According to vdW-DF-cx, FeAl [Pm-3m] has an elastic constant C33 of 275 GPa, an elastic constant C44 of 149 GPa and an elastic constant C66 of 149 GPa.

According to MS2, MnP-type IrSi [Pnma] has a formation energy of -0.54 eV per atom. Measurements on IrSi (Pnma) find a formation enthalpy of -127.6 kJ/mol (powder, high-temperature mixing calorimetry).

According to RPBE, Mn4Nb2O9 [P-3c1] (remark: of the electrons alone, at long wavelengths) has a refractive index of 2.59 and a birefringence of 0.142.

At the vdW-DF2 level, K2Sn2S5 [C2/c] shows a formation energy of -0.85 eV per atom.

According to r²SCAN+U, M-type hexaferrite BaFe12O19 has a lattice constant a of 5.912 Å and a lattice constant c of 23.184 Å. In the lab, it shows a = 5.88, c = 23.19 Å (M-type hexaferrite, single crystal, bulk, flux grown, XRD).

At the vdW-DF2 level, NaAsS2 [P21/c] shows a lattice constant a of 5.903 Å, a lattice constant b of 11.803 Å, a lattice constant c of 5.805 Å and a cell angle β of 88.57 degrees.

At the r²SCAN, corrected for spin-orbit coupling level, Cs2SnI6 double perovskite shows a formation energy of -1.07 eV per atom.

According to vdW-DF3-opt2, NaCl-type CeN has a formation energy of -1.65 eV per atom. In the lab, CeN (Fm-3m) shows a formation enthalpy of -78.2 kcal/mol (298 K).

According to GGA-PBE, LaSbS2Br2 [P21/c] has a lattice constant a of 8.775 Å, a lattice constant b of 9.388 Å, a lattice constant c of 18.347 Å and a cell angle β of 103.49 degrees.

According to BLYP, triclinic CuWO4 has a formation energy of -1.74 eV per atom. In experiments on it, the formation enthalpy is -1105 kJ/mol (298 K).

At the r²SCAN+D4 level, X2-Y2SiO5 shows a static dielectric constant of 11.0. In experiments on Y2SiO5 (C2/c), the static permittivity is 11.47 (greatest principal value, infrared generalized ellipsometry).

At the AM05 level, zinc-blende AlP [F-43m] shows a TO phonon at Γ of 433 cm⁻¹. In the lab, it shows a zone-centre TO phonon of 54.62 meV (zincblende, 300 K).

According to revTPSS, Nb3Br8 [R-3m] (remark: it relaxed far from the starting structure) has a net magnetic moment of 0.00 μB per atom.

According to GGA-PBEsol, Tl2O [R-3m] has a calculated least direct gap of 0.48 eV.

According to AM05, B2 TiNi has a formation energy of -0.35 eV per atom. When it is measured, the formation enthalpy is -67 kJ/mol (B2).

At the revPBE+D3 level, β-MgMoO4 [C2/m] (remark: D3 may have made this false) shows a volume of 13.5 Å³ per atom. Experiment gives it a volume of 13.23 Å³/atom (293 K, diffraction).

According to PBE+D3, C15 YFe2 [Fd-3m] has a lattice constant a of 7.168 Å. Measurements on YFe2 (Fd-3m) find a = 7.356 Å (MgCu2 type).

According to GGA-PBE, Cs5P5Se12 [P-4] has a formation energy of -0.63 eV per atom.

At the PBE+D3 level, double perovskite Cs2NaFeCl6 shows a volume of 27.7 Å³ per atom. Experimentally, it has a volume of 27.64 Å³/atom (300 K, diffraction).

At the AM05 level, hexagonal Pd2Ge [P-62m] shows a formation energy of -0.59 eV per atom.

According to rVV10, rock-salt TaC [Fm-3m] has an isotropic shear modulus of 207 GPa, an isotropic Young's modulus of 509 GPa, an isotropic Poisson's ratio of 0.229, an elastic constant C11 of 692 GPa, an elastic constant C12 of 124 GPa and an elastic constant C13 of 124 GPa. Experimentally, it has a shear modulus of 221 GPa, a Young's modulus of 550 GPa, a Poisson's ratio of 0.24 (face centered cubic), a C11 of 550 GPa (B1, single crystal, neutron data) and a C12 of 150 GPa (B1, single crystal, neutron data).

According to MS2, spinel CdCr2O4 [Fd-3m] has a lattice constant a of 8.602 Å. In experiments on it, a = 8.6 Å (H1_1 (spinel type), diffraction).

According to r²SCAN+rVV10, hcp Sc [P63/mmc] has a volume of 24.7 Å³ per atom. In the lab, it shows a volume of 24.97 Å³/atom (diffraction).

At the vdW-DF2 level, pyrite-type CoSe2 shows a longitudinal speed of sound of 4.33 km/s, a transverse speed of sound of 2.40 km/s and a Debye temperature of 296 K. In experiments on CoSe2 (Pa-3), the Debye temperature is 345 K (calorimetric, low-temperature specific heat).